## B3PSb2 (space group P3m1), +2% biaxial strain in the (0001) plane, other dimensions held
DFT-PBEsol results
hole mass (harmonic mean over directions): 0.224 m_e
energy relative to the unstrained cell: 11.44 meV/atom
mean in-plane stress, positive in tension: 5.615 GPa

## tetragonal KTlTeCl₆ (space group P4₂/mmc)
DFT (LDA) results
remark: doubtful
hole mass (harmonic mean over directions): 1.736 m_e

## 3R-WS2 (space group R3m), -3.6% biaxial strain in the (0001) plane
GFN1-xTB (tight binding) results
remark: doubtful
hole mass (harmonic mean over directions): 0.801 m_e
lab value: WS2 (single layer, P63/mmc): hole mass = 0.39 m_e (monolayer, film, 300 K, parabolic fit of ARPES bands)

## monoclinic InGaN₂ (space group Cm), uniaxial strain ∥ [100]: +0.8%
GLLB-SC results
hole mass (harmonic mean over directions): 0.272 m_e

## CuPt-ordered InGaP₂ (space group R3m), (0001) in-plane biaxial strain of -1.5%
DFT (LDA) results
hole mass (harmonic mean over directions): 0.174 m_e
energy relative to the unstrained cell: 5.677 meV/atom
mean in-plane stress, positive in tension: -2.630 GPa

## tetragonal Li₂LuCl₅ (space group I4/m)
DFT (LDA) results
remark: doubtful
hole mass (harmonic mean over directions): 1.121 m_e

## ZnHgBr₄, ultrathin sheet
DFT (LDA) results
hole mass (harmonic mean over directions): 0.728 m_e

## tetragonal RbNaS (space group P4/nmm)
DFT-PBEsol results
hole mass (harmonic mean over directions): 1.294 m_e